r²SCAN gives Fe2SbTe (No. 187) (+1.6% uniaxial strain along [0001]) a magnetic moment of 0.9 μB per atom.
rev-vdW-DF2 gives Mg2Mn2SSeTe2 (No. 99) (on the lattice of Mg2Zn2SSeTe2) a magnetic moment of 1.2 μB per atom.
PBE+U gives AgFeBO3 (P-1) a magnetic moment of 0.0 μB per atom.
PBEsol predicts that Ba2PbMoO6 (No. 123) has a magnetic moment of 0.0 μB per atom.
PBEsol predicts that a two-dimensional structure of VOCl (-1.2% biaxial strain in its plane) has a magnetic moment of 0.7 μB per atom.
rev-vdW-DF2 gives MnPO3 (No. 12) a magnetic moment of 1.0 μB per atom.
revPBE gives K2MoCl6 (No. 225) a magnetic moment of 0.2 μB per atom.
r²SCAN gives Ba3CrO4F (No. 140) a magnetic moment of 0.0 μB per atom.
PBEsol predicts that Cr2Si (No. 164) (-2.4% biaxial strain in the (11-20) plane) (remark: doubtful) has a magnetic moment of 0.5 μB per atom.
PBE predicts that Ni3Pd (No. 225) (at 4 GPa) has a magnetic moment of 0.5 μB per atom. Experimentally, Ni0.75Pd0.25 (alloy, Fm-3m) at ambient pressure has a saturation moment per atom of 0.59 μB.
optB88-vdW gives BaCr2As2 (No. 139) a magnetic moment of 0.0 μB per atom.
WC gives a two-dimensional structure of CoCl2 a magnetic moment of 1.0 μB per atom.
PBEsol predicts that La3YFe4O12 (No. 229) has a magnetic moment of 0.6 μB per atom.
r²SCAN gives K2Na4Mn3O6 (No. 15) a magnetic moment of 0.0 μB per atom.
PBEsol gives Cr2ZrTiN4 (No. 25) (+1.5% uniaxial strain along [010], other dimensions held) a magnetic moment of 0.5 μB per atom.
PBE predicts that Mn2AlSb (No. 4) (+1.6% biaxial strain in the (100) plane, other dimensions held) has a magnetic moment of 1.1 μB per atom.
r²SCAN predicts that gamma-HMnO2 (No. 14) (remark: not the ground state) has a magnetic moment of 1.0 μB per atom.
PBEsol predicts that Zr2CrB2 (No. 127) (+2% biaxial strain in the (001) plane) (remark: not the ground state) has a magnetic moment of 0.2 μB per atom.
PBE gives Cr2PtP (No. 5) a magnetic moment of 0.0 μB per atom.
LDA gives CdCl2-type NiCl2 (+1% biaxial strain in the (0001) plane) a magnetic moment of 0.7 μB per atom.
PBE+U predicts that Ca3InMnO6 (No. 15) has a magnetic moment of 0.4 μB per atom.
PBEsol predicts that MnNiSb6 (No. 12) has a magnetic moment of 0.1 μB per atom.
SCAN gives FeCo3 (P4/mmm) a magnetic moment of 2.0 μB per atom.
PBEsol predicts that Hf3Co3GeSi2 (No. 174) (+6.75% shear strain between [11-20] and [0001]) has a magnetic moment of 0.0 μB per atom.
PBE+U gives Eu4HfAl15 (No. 166) a magnetic moment of 0.0 μB per atom.
r²SCAN predicts that ZrFe6Ge6 (No. 191) (spins ferromagnetic) has a magnetic moment of 1.1 μB per atom.
TPSS gives Fe6PtNi (P4/mmm) a magnetic moment of 2.1 μB per atom.
PBEsol gives ReCl6 (No. 148) a magnetic moment of 0.1 μB per atom.
PBE gives Cu2CoNi (No. 119) a magnetic moment of 0.5 μB per atom.
LDA gives MoVSe4 (No. 187) a magnetic moment of 0.1 μB per atom.
PBE predicts that ZnMn2Se4 (No. 227) (+2.4% biaxial strain in the (001) plane) has a magnetic moment of 1.1 μB per atom.
HSEsol predicts that KMgNiO6I (No. 149) (+2.4% biaxial strain in the (0001) plane) has a magnetic moment of 0.2 μB per atom.